First-principles data

When GaAl3O6 (R-3) is calculated with DFT (r2SCAN) (remark: without LO-TO splitting), the top zone-centre optical mode is 742 cm^-1.
When B3PAs2 (Imm2) (+2.4% biaxial strain in the (100) plane) is calculated with GFN1-xTB (tight binding) (remark: without LO-TO splitting), the top zone-centre optical mode is 710 cm^-1.
We ran DFT-PBE on GaInO$_{3}$ (P6$_{3}$/mmc) (remark: without LO-TO splitting) and found that its top zone-centre optical mode is 626 cm^-1.
When Sn$_{2}$Ni$_{8}$ZrBa (Cmmm) is calculated with MACE-MPA-0 (machine-learned potential) (remark: without LO-TO splitting), the top zone-centre optical mode is 286 cm^-1.
When CuAu-ordered Ga2AsSb (P-4m2) (+2% biaxial strain in the (001) plane) is calculated with PET-OMat-S (machine-learned potential) (remark: without LO-TO splitting), the top zone-centre optical mode is 222 cm^-1.
We ran DFT (LDA) on a sheet of MoTe2 (remark: without LO-TO splitting) and found that its top zone-centre optical mode is 295 cm^-1.
Experiment gives ZnS (F-43m) a highest zone-centre phonon of 277 cm⁻¹ (Raman scattering at room temperature). We ran DFT-PBEsol on 4H-ZnS (P63mc) (started as P63mc) (remark: without LO-TO splitting) and found that its top zone-centre optical mode is 338 cm^-1.
When In$_{4}$Sb$_{3}$P (P$\bar{4}$3m) (uniaxial [110] strain of -0.75%) is calculated with DFT (LDA) (remark: without LO-TO splitting), the top zone-centre optical mode is 284 cm^-1.
We ran DFT-PBEsol on rock salt calcium telluride (Fm$\bar{3}$m) (uniaxial [001] strain of -1%) (remark: without LO-TO splitting) and found that its top zone-centre optical mode is 175 cm^-1.
When a sheet of NbSe2 is calculated with DFT (r2SCAN) (remark: without LO-TO splitting), the top zone-centre optical mode is 295 cm^-1.
Experiment gives unstrained GaSb (zinc blende, F-43m) a highest zone-centre phonon of 225.6 cm⁻¹ (Raman scattering). When gallium antimonide-I (under biaxial strain of +1% in the (001) plane) is calculated with DFT-PBEsol (remark: without LO-TO splitting), the top zone-centre optical mode is 218 cm^-1.
When NiCoPd$_{2}$ (P3m1) is calculated with MACE-MPA-0 (machine-learned potential) (remark: without LO-TO splitting), the top zone-centre optical mode is 264 cm^-1.
When MoC$_{2}$ (P6$_{2}$22) is calculated with DFT-PBE (remark: without LO-TO splitting), the top zone-centre optical mode is 678 cm^-1.
We ran SevenNet-l3i5 (machine-learned potential) on Ga$_{3}$GdO$_{6}$ (R3) (remark: without LO-TO splitting) and found that its top zone-centre optical mode is 630 cm^-1.
When NbTiSr$_{2}$O$_{6}$ (P4/mmm) is calculated with MACE-MPA-0 (machine-learned potential) (remark: without LO-TO splitting), the top zone-centre optical mode is 562 cm^-1.
When Ga2CS (R3m) (+2% uniaxial strain along [0001], other dimensions held) is calculated with PET-OMat-S (machine-learned potential) (remark: without LO-TO splitting), the top zone-centre optical mode is 572 cm^-1.
When Sc$_{4}$O$_{3}$Se$_{3}$ (P2/m) is calculated with SevenNet-0 (machine-learned potential) (remark: without LO-TO splitting), the top zone-centre optical mode is 484 cm^-1.
When PbInLi$_{2}$ (Fm$\bar{3}$m) is calculated with DFT (LDA) (remark: without LO-TO splitting), the top zone-centre optical mode is 297 cm^-1.
We ran DFT-PBEsol on MgNa$_{2}$Se$_{2}$ (Ibam) (+2.4% uniaxial deformation along [001], cell otherwise fixed) (remark: without LO-TO splitting) and found that its top zone-centre optical mode is 344 cm^-1.
We ran MACE-MPA-0 (machine-learned potential) on SrMnPb2 (I4/mmm) (remark: not the ground state; without LO-TO splitting) and found that its top zone-centre optical mode is 151 cm^-1.
When B$_{3}$P$_{2}$As (I$\bar{4}$m2) is calculated with MACE-MPA-0+D3(BJ) (machine-learned potential) (remark: without LO-TO splitting), the top zone-centre optical mode is 599 cm^-1.
We ran DFT-PBEsol on a free-standing 2D crystal of antimony selenide (remark: without LO-TO splitting) and found that its top zone-centre optical mode is 212 cm^-1.
When Ti$_{2}$GeO$_{6}$ (C2) is calculated with rigid-ion Morse (force field) (remark: doubtful; without LO-TO splitting), the top zone-centre optical mode is 1006 cm^-1.
When YAlO3 (R-3c) (+1% biaxial strain in the (0001) plane) is calculated with DFT-PBEsol (remark: without LO-TO splitting), the top zone-centre optical mode is 744 cm^-1.
When CdHgSSe (R3m) (-1.5% uniaxial strain along [0001], other dimensions held) is calculated with MACE-MPA-0 (machine-learned potential) (remark: without LO-TO splitting), the top zone-centre optical mode is 244 cm^-1.
When cobalt(II) selenide (P6$_{3}$/mmc) (uniaxial [0001] strain of -2.4%) is calculated with PET-OMat-S (machine-learned potential) (remark: without LO-TO splitting), the top zone-centre optical mode is 253 cm^-1.
We ran PBE+D3(BJ)+U on tetragonal RbMg2AsS (#119) (remark: without LO-TO splitting) and found that its top zone-centre optical mode is 416 cm^-1.
We ran DFT-PBEsol on cubic FeVSb (constrained to the NbFeSb lattice) (remark: without LO-TO splitting) and found that its top zone-centre optical mode is 245 cm^-1.
When Ni$_{4}$Pt$_{3}$IrSi$_{8}$ (Pm) is calculated with SevenNet-0 (machine-learned potential) (remark: without LO-TO splitting), the top zone-centre optical mode is 384 cm^-1.
When a sheet of NbS2 is calculated with PET-OMat-S (machine-learned potential) (remark: without LO-TO splitting), the top zone-centre optical mode is 373 cm^-1.
We ran PET-OMat-S (machine-learned potential) on AlIn$_{2}$Sc$_{2}$N$_{5}$ (R3m) (remark: without LO-TO splitting) and found that its top zone-centre optical mode is 642 cm^-1.
We ran DFT-PBEsol on SbGa$_{2}$PAs$_{2}$ (Imm2) (remark: without LO-TO splitting) and found that its top zone-centre optical mode is 319 cm^-1.